[SevenNet-0 (machine-learned potential)] Th2BiPTe2 in P-4m2 (remark: without LO-TO splitting): maximum zone-center phonon frequency (no LO-TO splitting) = 187 1/cm
[PBE0] trigonal HfSnS₄ in P3̄m1: calculated smallest direct gap = 3.267 eV
[optB88-vdW] trigonal ordered ReS₀.₅Te₁.₅ in P3m1: volume per atom = 24.5 Å^3/atom
[DFT-HSE06] orthorhombic LaNbO₄ in Pmc2₁: calculated smallest direct gap = 4.338 eV; vs expt.: LaNbO4 (monoclinic fergusonite, C2/c): band gap 4.35 eV (powder, UV-vis diffuse reflectance)
[DFT-PBE] hexagonal ZrRuSi in P6̄2m, [11̄00]–[112̄0] shear strain: +6.75%: D(E) averaged from about 0.2 eV below to about 0.2 eV above EF = 0.455 states/eV per atom
[LDA (VWN)] CrOCl, 2D form, +0.8% in-plane biaxial strain: total magnetic moment per atom = 1.00 μB per atom
[DFT-r2SCAN] monoclinic ordered HfSi₀.₅Ge₀.₅O₄ in P2/m (remark: doubtful: it includes the strain energy of another functional's geometry): formation energy from the elements = -3.01 eV atom⁻¹
[BKS (force field)] alpha-quartz SiO₂ in P3₂21, (0001)-plane biaxial strain: -1% (remark: without LO-TO splitting): maximum zone-center phonon frequency (no LO-TO splitting) = 1229 1/cm; vs expt.: unstrained SiO2 (P3221): highest zone-centre phonon 1157 cm⁻¹ (1.5 K, infrared reflectivity fit)
[DFT-PBEsol] tetragonal Cr₄MnFeB₄ in P4/m: total magnetic moment per atom = 0.31 μB per atom
[SevenNet-l3i5 (machine-learned potential)] cubic SnF₂ in Fm3̄m: formation energy from the elements = -2.25 eV atom⁻¹; vs expt.: SnF2 (C2/c): formation enthalpy -672.1 kJ/mol (at 298 K, by solution calorimetry)
[MS2] Ba2Ag2PBi in P-6m2 (remark: doubtful): D(E) averaged from about 0.2 eV below to about 0.2 eV above EF = 0.071 states/eV per atom
[SevenNet-l3i5+D3(BJ) (machine-learned potential)] tetragonal LiBPbO₄ in I4̄: formation energy from the elements = -1.71 eV atom⁻¹
[DFT-r2SCAN] orthorhombic HfWO₅ in Pmn2₁: effective mass of electrons = 0.83 m0
[DFT-PBEsol] Fe4Co3Pd in Im-3m, +3% uniaxial strain along [111]: total magnetic moment per atom = 2.05 μB per atom
[DFT (LDA)] cubic InB₃As₄ in P4̄3m: wavenumber of the lowest-lying optical phonon at the Brillouin zone centre (negative if imaginary) = 90.71 1/cm
[SCAN] tetragonal Pb₂SnHfO₆ in P4/mmm: calculated smallest direct gap = 2.869 eV
[DFT-r2SCAN] NbMn2Al in Fm-3m, on the lattice of VMn2Al: D(E) averaged from about 0.2 eV below to about 0.2 eV above EF = 0.602 states/eV per atom, average Fermi velocity = 2.849 10⁵ m/s, spin polarization around the Fermi energy = -99.25 %, maximum atom-resolved spin moment = 1.250 μB
[DFT-PBE] orthorhombic ordered Mg₀.₅Zn₀.₅O in Pmn2₁: maximum first-shell bond length around magnesium = 1.995 Å
[DFT-PBE] rhombohedral Ba₂BiTaO₆: calculated smallest direct gap = 2.628 eV; vs expt.: Ba2BiTaO6 (R-3): band gap 3.2 eV (film, 40 nm, optical absorption)
[PET-MAD-S 1.6 (machine-learned potential)] tetragonal AlPO₄ in I4̄, (001)-plane biaxial strain: +1%: E_strain = 0.451 meV/atom, mean in-plane stress (negative in compression) = 0.450 GPa
[mBJ] orthorhombic GaAl₂AsSb₂ in Imm2: effective mass of electrons = 0.20 m0
[DFT (LDA)] monoclinic GeSiN₂O in Cm, uniaxially strained by -0.5% along [100]: calculated smallest direct gap = 3.396 eV
[HSE06@PBE] Si2GeO6 in C222, -1% biaxial strain in the (100) plane: calculated smallest direct gap = 6.688 eV
[r2SCAN+rVV10] trigonal TiPt₂Se₆ in P3̄m1 (remark: doubtful: it includes the strain energy of another functional's geometry): formation energy from the elements = -0.71 eV atom⁻¹